At the vdW-DF3-opt1 level, Y2Ag5Si2 [P4/mmm] shows an average volume per atom of 19.0 Å³/atom.
At the PET-MAD-S 1.6 (machine-learned potential) level, ZrAuF6 [Fm-3m] shows an average volume per atom of 19.5 Å³/atom.
In the lab, C7H3F2N (P21/m) at ambient pressure shows a volume of 11.80 Å³/atom (172 K, diffraction). According to HSE06+D3(BJ), C7H3F2N [P21/m] (at 4 gigapascals) has an average volume per atom of 9.5 Å³/atom.
At the EAM (force field) level, PtPd2Cu9 [P4/mmm] shows an average volume per atom of 12.4 Å³/atom.
According to HSE06, Y3Ni4Pb4 [Immm] has an average volume per atom of 20.6 Å³/atom.
According to r2SCAN, CdHgSTe [P3m1] has an average volume per atom of 30.4 Å³/atom.
According to LDA, AlAg3 [Pm-3m] has an average volume per atom of 15.7 Å³/atom.
At the PBEsol level, In4AlN4Sb [R3m] shows an average volume per atom of 17.1 Å³/atom.
At the PBEsol level, VAg [P21/m] shows an average volume per atom of 14.9 Å³/atom.
At the r2SCAN+SOC level, W3Co2Al3 [P-62m] (+1.2% biaxial strain in the (11-20) plane) shows an average volume per atom of 14.4 Å³/atom.
At the OFR2 level, Pt7Pd [Fm-3m] (at 6 gigapascals) shows an average volume per atom of 14.7 Å³/atom.
According to r2SCAN, CuAlSnSe4 [I-4] has an average volume per atom of 25.1 Å³/atom.